Calculated properties

Q: What does PBE0@PBE give for SnSi3C4 (P-43m)?
A: The calculated largest E_g near the Fermi energy is 3.148 eV and the calculated ε(lowest unoccupied) − ε(highest occupied) is 3.148 eV.

Task: estimate the GFN1-xTB (tight binding) result for a sheet of MoSSe (under +1% of biaxial strain in its plane).
Answer: calculated largest E_g near the Fermi energy 1.709 eV and calculated ε(lowest unoccupied) − ε(highest occupied) 1.709 eV

Q: What does PBE+D3 give for a neutral indium vacancy (VIn) in InAlO3 (#160) (35-atom supercell)?
A: The calculated largest E_g near the Fermi energy is 1.796 eV and the calculated ε(lowest unoccupied) − ε(highest occupied) is 0.108 eV.

Q: What does BLYP give for ferroelectric LiTaO3 (R3c)?
A: The calculated largest E_g near the Fermi energy is 3.731 eV and the calculated ε(lowest unoccupied) − ε(highest occupied) is 3.731 eV.
When LiTaO3 (R3c) is measured, the band gap is 4.7 eV.

Q: What does SCAN give for a neutral Sn vacancy in HfSnO4 (Cmmm) (under +1.6% of biaxial strain in the (100) plane ({110} on the underlying tetragonal axes), 24-atom cell)?
A: The calculated largest E_g near the Fermi energy is 1.996 eV and the calculated ε(lowest unoccupied) − ε(highest occupied) is 0.000 eV.

Task: estimate the PBE0 result for Cd substituting for Sc in ScSbO4 (I-4) (1 in 8).
Answer: calculated largest E_g near the Fermi energy 4.122 eV, calculated ε(lowest unoccupied) − ε(highest occupied) 1.521 eV, total magnetic moment per cell 1 μB and largest atomic spin magnetic moment 0.193 μB

Task: estimate the DFT (PBEsol) result for an aluminum atom occupying a tin lattice site (AlSn) in SnGeSiN4 (#24) (substituted fraction x = 1/4).
Answer: calculated largest E_g near the Fermi energy 1.782 eV and calculated ε(lowest unoccupied) − ε(highest occupied) 0.000 eV

Task: estimate the SCAN result for Cd4SnSiO8 (#216).
Answer: calculated largest E_g near the Fermi energy 0.922 eV and calculated ε(lowest unoccupied) − ε(highest occupied) 0.922 eV

Task: estimate the HSE06@PBE result for a lithium atom occupying a sodium lattice site (LiNa) in NaCl-type sodium bromide (substituted fraction x = 1/16).
Answer: calculated largest E_g near the Fermi energy 5.334 eV and calculated ε(lowest unoccupied) − ε(highest occupied) 5.334 eV
When undoped NaBr (Fm-3m) is measured, the band gap is 7.1 eV.

Q: What does BLYP give for the neutral silicon self-interstitial (Si_{i}) in alpha-silicon nitride (#159) (28-atom supercell)?
A: The calculated largest E_g near the Fermi energy is 1.920 eV and the calculated ε(lowest unoccupied) − ε(highest occupied) is 0.943 eV.
In the lab, undoped Si3N4 (P31c) shows an optical gap of 5.6 eV (powder, diffuse reflectance edge).

Q: What does DFT-LDA give for an oxygen atom occupying a nitrogen lattice site (ON) (next to 1 B) in AlB2N2P (#8) (5% O doping)?
A: The calculated largest E_g near the Fermi energy is 0.445 eV and the calculated ε(lowest unoccupied) − ε(highest occupied) is 0.000 eV.

Task: estimate the DFT (PBE) result for a neutral As vacancy (4-fold site) in CsRb4Ca2As3 (I4/mmm) (30-atom cell) (remark: doubtful).
Answer: calculated largest E_g near the Fermi energy 0.293 eV